In experiments on NiO (Fm-3m), the volume is 9.11 Å³/atom (diffraction). Within hybrid DFT (HSE06), NiO (P6₃/mmc) is found to have a cell volume per atom of 9 Å³ per atom. Within DFT (r2SCAN), Cr₃WN₄ (P6̄m2) is found to have a cell volume per atom of 9 Å³ per atom. Within r2SCAN+rVV10, IrWO₅ (Pnna) is found to have a cell volume per atom of 11 Å³ per atom. Within r2SCAN+rVV10, Cu3Si (Pmmn) is found to have a cell volume per atom of 12 Å³ per atom. Within DFT (r2SCAN), Au2TaF3 (P21/m) is found to have a cell volume per atom of 17 Å³ per atom. Y₃Cu₄ (Immm) was studied in MS2, where its cell volume per atom equals 20 Å³ per atom. Within r2SCAN+U, Al₂Ti₃O₅ (C2/m) is found to have a cell volume per atom of 11 Å³ per atom. TaNbO4 (Pc) was studied in DFT (r2SCAN), where its cell volume per atom equals 12 Å³ per atom. YSc₂Fe₄Ni₂Si₆ (I4/mmm) was studied in DFT (r2SCAN), where its cell volume per atom equals 15 Å³ per atom. Cr₅In₃Si₂ (P1̄) was studied in DFT (r2SCAN), where its cell volume per atom equals 17 Å³ per atom. Experiment gives In (I4/mmm) a volume of 26.14 Å³/atom (diffraction). Within DFT (r2SCAN), In (R-3m) is found to have a cell volume per atom of 27 Å³ per atom. Ca3Sb (I-4) was studied in DFT (r2SCAN), where its cell volume per atom equals 34 Å³ per atom. La3ScO6 (R-3) was studied in DFT (r2SCAN), where its cell volume per atom equals 17 Å³ per atom. As measured, SiO2 (P3221) has a volume of 12.55 Å³/atom (diffraction). SiO₂ (C2/m) was studied in DFT (r2SCAN), where its cell volume per atom equals 8 Å³ per atom. Within r2SCAN+rVV10, Cu2AsF (P21) is found to have a cell volume per atom of 16 Å³ per atom. WNi3P5 (P21/m) was studied in r2SCAN+rVV10, where its cell volume per atom equals 13 Å³ per atom. Experiment gives FeSe (P4/nmm) a volume of 19.65 Å³/atom (293 K, diffraction). FeSe (I4̄m2) was studied in r2SCAN+rVV10, where its cell volume per atom equals 22 Å³ per atom. When ScSb (Fm-3m) is measured, the volume is 25.14 Å³/atom (diffraction). rock-salt ScSb was studied in DFT (r2SCAN), where its cell volume per atom equals 25 Å³ per atom. LaPtCu₄ (F4̄3m) was studied in DFT (r2SCAN), where its cell volume per atom equals 15 Å³ per atom. Within DFT (r2SCAN), Au2Hf2O5 (C2/m) is found to have a cell volume per atom of 14 Å³ per atom. Cu₂Pd₃Te₄ (P3̄m1) was studied in r2SCAN+rVV10, where its cell volume per atom equals 21 Å³ per atom. RhPS (Pca2₁) was studied in r2SCAN+rVV10, where its cell volume per atom equals 15 Å³ per atom. Within DFT (r2SCAN), Fe₉P (P6₃/mmc) is found to have a cell volume per atom of 12 Å³ per atom. Within r2SCAN+rVV10, CuBiSb2 (C2/m) is found to have a cell volume per atom of 27 Å³ per atom. In experiments on LaFeO3 (Pnma), the volume is 12.11 Å³/atom (diffraction). orthorhombic LaFeO₃ was studied in hybrid DFT (HSE06), where its cell volume per atom equals 12 Å³ per atom. Within DFT-PBEsol, Sr₂CoN (I4/mcm) is found to have a cell volume per atom of 24 Å³ per atom. MnCoGe₂ (P2₁/m) was studied in DFT (r2SCAN), where its cell volume per atom equals 15 Å³ per atom. Within r2SCAN+rVV10, BiSnCl₅ (P1̄) is found to have a cell volume per atom of 26 Å³ per atom. Ba₂Hg₆Sc₃CrRu₄O₂₄ (R3̄) was studied in r2SCAN+rVV10, where its cell volume per atom equals 12 Å³ per atom. Within DFT (r2SCAN), Hf₃Ta₃Bi₂ (R32) is found to have a cell volume per atom of 21 Å³ per atom. MgAuAs (Pnma) was studied in r2SCAN+rVV10, where its cell volume per atom equals 19 Å³ per atom. Sr2InAlO5 (Pnma) was studied in DFT (r2SCAN), where its cell volume per atom equals 14 Å³ per atom.